First-principles data

Q: What does PBE give for a sheet of Sb2Te3?
A: The cell parameter a is 4.314 Å and the out-of-plane distance between the outermost atoms is 7.409 Å.

Experimentally, SiO2 (P42/mnm) has a = 4.176, c = 2.664 Å (polycrystal, X-ray diffraction) and a density of 4.3 g/cm³ (stishovite, approximate value).
Q: What does r²SCAN give for stishovite (SiO₂)?
A: The cell parameter a is 4.183 Å, the c-axis length is 2.673 Å, the theoretical density is 4.266 g/cm³, the nearest-neighbor distance averaged over all atoms is 1.762 Å and the min. internuclear distance is 1.762 Å.

Q: What does PBEsol give for substitutional aluminum on the magnesium site (AlMg) (site 6 of 8) in Mg₈S₆SeTe (space group Cm, no. 8) (12.5% Al)?
A: The cell parameter a is 26.92 Å, the lattice parameter b is 4.247 Å, the c-axis length is 6.949 Å, the mean dopant–neighbour distance over the 4 closest atoms is 2.362 Å and the lattice volume change on a per-atom basis is -1.095 %.

Q: What does PBE+D3(BJ) give for substitutional tellurium on the bromine site (TeBr) (next to 2 Cd) in CdMgBr₂I₂ (space group Pmm2, no. 25) (12.5% Te)?
A: The cell parameter a is 4.197 Å, the lattice parameter b is 4.271 Å, the c-axis length is 12.06 Å, the mean dopant–neighbour distance over the 2 closest atoms is 2.761 Å and the lattice volume change on a per-atom basis is 0.669 %.

Q: What does PBE give for InGaAsSb (space group R3m)?
A: The cell parameter a is 4.380 Å, the c-axis length is 21.45 Å, the theoretical density is 5.330 g/cm³, the nearest-neighbor distance averaged over all atoms is 2.591 Å and the min. internuclear distance is 2.500 Å.

Q: What does LDA give for Ti substituting for Sc in LuScO3 (space group P3m1) (1 in 6)?
A: The cell parameter a is 3.422 Å, the c-axis length is 5.484 Å, the mean dopant–neighbour distance over the 4 closest atoms is 1.982 Å and the lattice volume change on a per-atom basis is -0.743 %.

Task: estimate the PBE result for substitutional phosphorus on the tellurium site (PTe) in Hg₂ZnSeTe₂ (space group I4̄m2, no. 119) (10% P).
Answer: cell parameter a 4.447 Å, c-axis length 19.10 Å, mean dopant–neighbour distance over the 4 closest atoms 2.426 Å and lattice volume change on a per-atom basis -2.622 %

In the lab, TaSe2 (P63/mmc) shows a = 3.43, c = 12.71 Å (2H).
Task: estimate the PBE+D3(BJ) result for the tantalum selenide TaSe₂ (space group P6₃/mmc, no. 194).
Answer: cell parameter a 3.424 Å and c-axis length 12.68 Å

Task: estimate the PBE+D3(BJ) result for TaMoSe₃Te (space group P3m1, no. 156).
Answer: cell parameter a 3.395 Å and c-axis length 12.94 Å

In experiments on NaVO3 (C2/c), a = 10.543, b = 9.458, c = 5.876 Å (powder XRD, on the paper's own axes) and the density is 2.91 g/cm³ (α, monoclinic, single crystal, directly measured).
Q: What does PBEsol give for α-NaVO3 (space group C2/c)?
A: The cell parameter a is 10.65 Å, the lattice parameter b is 9.572 Å, the c-axis length is 5.895 Å, the theoretical density is 2.862 g/cm³, the nearest-neighbor distance averaged over all atoms is 1.815 Å and the β angle of the conventional unit cell is 109.7 °.

Q: What does PBE+D3(BJ) give for In₂GaSe₂S (space group Cm, no. 8)?
A: The cell parameter a is 19.76 Å, the lattice parameter b is 3.884 Å, the c-axis length is 9.319 Å, the theoretical density is 5.076 g/cm³, the nearest-neighbor distance averaged over all atoms is 2.526 Å and the β angle of the conventional unit cell is 116.4 °.

In the lab, BaZrO3 (Pm-3m) shows a = 4.193 Å (cubic perovskite) and a density of 6.26 g/cm³ (cubic, theoretical (X-ray) density).
Q: What does PBEsol give for cubic BaZrO₃ (space group Pm3̄m, no. 221)?
A: The cell parameter a is 4.185 Å, the theoretical density is 6.266 g/cm³, the nearest-neighbor distance averaged over all atoms is 2.266 Å and the average distance from Zr to its 6 nearest neighbors is 2.092 Å.

In the lab, MgRh6As4 (P-6m2) shows a = 7.271, c = 3.612 Å (diffraction).
Task: estimate the PBEsol result for the magnesium rhodium arsenide MgRh₆As₄ (space group P6̄m2, no. 187).
Answer: cell parameter a 7.248 Å and c-axis length 3.612 Å

Task: estimate the PBE result for a (100)-cut slab of zirconium silicide Zr₃Si₂ (about 11 Å thick).
Answer: cell parameter a 3.696 Å, lattice parameter b 7.111 Å, nearest-neighbor distance averaged over all atoms 2.635 Å and out-of-plane distance between the outermost atoms 9.289 Å

Task: estimate the LDA result for substitutional phosphorus on the carbon site (PC) (site 1 of 3) in titanium tantalum carbide TiTa₃C₃ (space group R3m, no. 160) (8.33% P).
Answer: cell parameter a 3.098 Å, c-axis length 30.14 Å, mean dopant–neighbour distance over the 6 closest atoms 2.314 Å and lattice volume change on a per-atom basis 2.904 %

Task: estimate the rev-vdW-DF2 result for SnPtS₂Se₂ (space group P2/m, no. 10).
Answer: cell parameter a 5.497 Å, lattice parameter b 3.717 Å, c-axis length 6.432 Å, theoretical density 6.774 g/cm³, nearest-neighbor distance averaged over all atoms 2.496 Å and β angle of the conventional unit cell 91.52 °